vdW-DF2 run on LaZn3Si in I4mm finished: density of states within about 0.2 eV of the Fermi level = 0.279 states/eV per atom
PET-MAD-S 1.6 (machine-learned potential) run on ordered Ga0.6Al0.4As in I-4m2 finished: formation energy = -0.51 eV per atom
DFT-PBEsol run on monoclinic LaTaO4, cadmium-for-lanthanum substitution (Cd_La), 1 in 4 finished: net spin moment of the cell = 1 μB, largest spin moment on one atom = 0.140 μB
r2SCAN+rVV10 run on CaPd4Ge2 in P42/mnm, Au substituting for Pd, 1 in 16 finished: density of states within about 0.4 eV of the Fermi level = 0.437 states/eV per atom
DFT-HSE06 run on Zn3SeTe2 in Cc, (010) surface, 18.8 Å film finished: electron affinity = 3.47 eV
MS-B86bl run on ordered InAs0.2Sb0.8 in Cm, neutral antimony vacancy (V_Sb) (site 1 of 2), 30-atom cell finished: calculated gap between filled and empty levels = 0.000 eV
GAM run on V2Au (001) in C2/m, 5.9 Å film (remark: doubtful: it includes the strain energy of another functional's geometry) finished: surface energy = 1.42 J/m²
DFT-HSE06 run on BaSi2 (10-11) in P6/mmm, 11.6 Å film finished: calculated band gap = 0.00 eV [experimental value: bulk BaSi2 (orthorhombic BaSi2 type, Pnma): band gap = 1.3 eV (300 K, indirect)]
BLYP run on YNbO4 in P2/c finished: calculated smallest direct gap = 3.742 eV [experimental value: YNbO4 (C2/c): optical gap = 4.4 eV (at an unstated temperature, from Tauc plots of transmittance, on a single crystal)]
DFT-HSE06 run on BaNCOI (001) in Pnma, 5.9 Å film finished: ionization potential = 7.12 eV
r2SCAN+D3(BJ) run on MgSn3Zn2O6 in Cm, neutral copper interstitial (Cu_i), 24-atom cell, from the pure elements (remark: doubtful: a label or description may not fit the structure that was computed) finished: formation energy = 2.74 eV
DFT-HSE06 run on MgHfTiO5 in Cmc21 (remark: doubtful: it includes the strain energy of another functional's geometry) finished: energy of mixing from MgTi2O5 and MgHf2O5 in the Cmcm structure = 11.95 meV/atom